Task: estimate the PBE+D3(BJ) result for a 2D form of 1T-tin(IV) sulfide (N = 3 layers).
Answer: cleavage energy 0.3 J/m²

Q: What does LDA give for a neutral Mg-on-Ta antisite defect in MgTaNbO₆ [P4̄2₁m] (calculated in a cell of 36 atoms) (remark: doubtful: the moment doesn't fit the electron count, so bands are partly filled on this k-mesh)?
A: The net spin moment of the cell is 1.771 μB and the largest spin moment on one atom is 0.217 μB.

Q: What does PBE give for Bi substituting for Ni in NiO [R-3m] (under -3% of biaxial strain in the (0001) plane, 1 in 14) (remark: doubtful: the moment doesn't fit the electron count, so bands are partly filled on this k-mesh)?
A: The net spin moment of the cell is 2.084 μB and the largest spin moment on one atom is 1.317 μB.

Q: What does PBEsol give for LiAg₃Mg₂C₄O₁₂ [P1]?
A: The volume is 11 Å³ per atom.

Task: estimate the PBE+D3(BJ) result for a neutral Si vacancy in zinc metasilicate [R32] (pure-element reservoirs, 40-atom supercell) (remark: doubtful: it includes the strain energy of another functional's geometry).
Answer: defect formation energy 11.2 eV

Q: What does r²SCAN+rVV10 give for a (110)-oriented surface of zincblende mercuric sulfide (8.3-Å-thick slab)?
A: The ionization potential is 5.8 eV.
Measurements on HgS (phase not stated) find an ionisation energy of 5.9 eV (photoelectric threshold).

Q: What does PBE give for a neutral In-on-Ag antisite defect (site 1 of 4) in Ag₆InSn [Pmm2] (calculated in a cell of 32 atoms)?
A: The mean outward shift of the defect site's first shell of neighbours is 0.030 Å and the largest shift of a host atom is 0.041 Å.

Q: What does HSE06@PBE give for a 2D form of Janus SnSSe [P3m1] (N = 3 layers) (remark: doubtful)?
A: The ionization potential is 6.8 eV.

Q: What does PBEsol give for an Al-on-Ge substitution in GeSi₂N₄ [Cc] (1-in-4 replacement)?
A: The largest spin moment on one atom is 0.042 μB.

Task: estimate the HSE06@PBE result for a (101̄0)-oriented surface of wurtzite gallium(III) nitride [P6₃mc] (8.3-Å-thick slab).
Answer: electron affinity 3.7 eV
In the lab, it shows an electron affinity of 4.06 eV ((10-10) face, scanning tunnelling spectroscopy in vacuum).

Task: estimate the PBEsol result for Si3Ge [P-4m2].
Answer: volume 21 Å³ per atom

Task: estimate the r2SCAN result for a Hg-on-Ag substitution in hexagonal silver(I) oxide [P3̄m1] (1-in-18 replacement).
Answer: density of states within about 0.4 eV of the Fermi level 0.497 states/eV per atom

Task: estimate the SevenNet-0 (machine-learned potential) result for a neutral Na vacancy in Na₄Pd₃AuPb₄ [C222] (pure-element reservoirs, 24-atom supercell).
Answer: defect formation energy 0.7 eV

Task: estimate the PBEsol result for the (100) surface of VMnC [I-4m2] (3.9 Å film) (remark: doubtful).
Answer: mean distance to the nearest neighbour 1.940 Å, distance between the film's outermost nuclei 2.501 Å and shortest distance between two atoms 1.864 Å

Q: What does PBE+D3(BJ) give for a sheet of MgCdCl4 [C2/m] (2 layers)?
A: The cleavage energy is 0.2 J/m².

Task: estimate the PBEsol result for a neutral Ga vacancy (next to 4 P) in Ga₂AlP₂Sb [Imm2] (biaxially strained by -2.25% in the (001) plane (tetragonal {001}), cell of 30 atoms).
Answer: mean outward shift of the defect site's first shell of neighbours -0.228 Å and largest shift of a host atom 0.237 Å